PBEsol gives VAu2 in Cmcm (-1.5% biaxial strain in the (001) plane) a volume per atom of 15.7 Å³/atom. Experiment gives unstrained VAu2 (Cmcm) a volume of 15.93 Å³/atom (diffraction).